At the PET-OMat-S (machine-learned potential) level, InGa2Se4 (P-42m) (+2.4% biaxial strain in the (100) plane, other dimensions held) shows an E_strain of 6.092 meV/atom and a mean biaxial stress (tension positive) of 1.341 GPa.

At the PBEsol+DMFT level, monoclinic Zr4HfTaMo2C8 (#12) (biaxially strained by -2% in the (001) plane) shows a highest long-lived on-site d-electron moment in the paramagnetic (PM) phase of 0.114 μ_B, a largest instantaneous d-shell magnetic moment of 1.735 μ_B and a mass enhancement factor of 1.055.

At the GGA-PBEsol level, MnN (I4/mmm) (-1% biaxial strain in the (100) plane) shows a c lattice constant of 3.999 angstrom, a crystallographic density Dx of 6.827 g/cc, a mean nearest-neighbour distance of 1.999 angstrom, a shortest center-to-vertex distance in the N coordination polyhedron of 1.999 angstrom, a longest center-to-vertex distance in the N coordination polyhedron of 2.048 angstrom and a strain component in the direction normal to (100) of 0.642 %. Experiment gives unstrained MnN (I4/mmm) a = 2.994, c = 4.175 Å (synchrotron powder X-ray diffraction).

At the MACE-MPA-0 (machine-learned potential) level, trigonal LiGeBiSe3 (#156) shows a lowest q = 0 optical phonon frequency ν_opt (minus sign if imaginary) of 50.56 1/cm.

According to HSE06+D3(BJ), monoclinic C22H12S2 (#4) (pressure: 6 GPa) has a computed energy gap of 1.58 eV.

According to TPSSh, triclinic Au2HgSiSeTe3 (#1) (remark: doubtful) has a computed Eg^dir of 0.684 eV.

According to RPA@r²SCAN, orthorhombic V6CrMn (#65) has an E_form of -0.10 eV per atom.

According to GGA-PBEsol, monoclinic LuSc2InN4 (#10) has an average volume per atom of 12.0 Å^3/atom.

At the r²SCAN+SOC level, hexagonal TlLuTe2 (#194) shows an electron effective mass m* of 0.35 mₑ.

According to OFR2, rhombohedral AgCu2Al4 (#166) (pressure: 8 GPa) has a near-Fermi-level density of states (DOS, window half-width ≈ 0.2 eV) of 0.267 states/eV per atom.

At the GGA-PBEsol level, Sn3GeTe4 (Cmmm) shows a crystallographic density Dx of 6.600 g/cc and a mean nearest-neighbour distance of 3.053 angstrom.

According to GGA-PBEsol, hexagonal PdNi5 (#189) has a near-Fermi-level density of states (DOS, window half-width ≈ 0.2 eV) of 1.974 states/eV per atom, a spin polarisation near the Fermi level of -83.87 %, a largest single-site spin moment (m_max) of 0.677 μ_B, a magneto-crystalline anisotropy energy per atom (positive values indicate an easy axis) of -0.001 meV/atom, a volumetric magnetocrystalline anisotropy Kmc (positive for easy axis, negative for easy plane) of -0.012 MJ/m³ and a μ_orb of the most magnetic element of 0.053 μ_B.

According to SCAN+rVV10, Sc3Ga2N5 (I-4m2) (-3.6% biaxial strain in the (001) plane, other dimensions held) has a mh* (harmonic average over directions) of 0.960 mₑ.

At the GGA-PBEsol level, orthorhombic Fe4CoNi2 (#42) (biaxially strained by +2% in the (001) plane) shows a near-Fermi-level density of states (DOS, window half-width ≈ 0.2 eV) of 0.937 states/eV per atom, a spin polarisation near the Fermi level of -31.30 %, a largest single-site spin moment (m_max) of 2.665 μ_B, an E_strain of 8.853 meV/atom and a mean biaxial stress (tension positive) of 6.447 GPa.

At the vdW-DF3-opt2 level, triclinic C16H20S2 (#2) (pressure: 1 GPa) shows an average volume per atom of 8.4 Å^3/atom.

According to rev-vdW-DF2, orthorhombic CaSn3Zn2O6 (#35) has an average volume per atom of 17.6 Å^3/atom.

According to HSE, Ga3Al4P6As (R3m) (+3.6% biaxial strain in the (0001) plane) has a strain component in the direction normal to (0001) of -1.453 %.

According to GGA-PBEsol, tetragonal MgCuZn2Se4 (#121) (-1% uniaxial deformation along [100]) has an average volume per atom of 22.6 Å^3/atom.

At the GGA-PBEsol level, trigonal Cs2ReF6 (#164) shows a median of the energy distribution of optical transitions of 11.96 eV.

According to r²SCAN+D3(BJ), orthorhombic Sb2S3 has a mh* (harmonic average over directions) of 0.652 mₑ.

According to HSE, tetragonal Ca6SnSiO2 (#123) (biaxially strained by +1.2% in the (110) plane) has a computed energy gap of 0.36 eV.

At the mBJ level, YSc4BN6 (P2/m) shows a computed energy gap of 1.16 eV.

According to LDA, triclinic FeTeCl7 (#1) has a magnetization M of 0.56 μB per atom.

According to TASK, monoclinic Al2TaC2 (#15) has a near-Fermi-level density of states (DOS, window half-width ≈ 0.4 eV) of 0.223 states/eV per atom.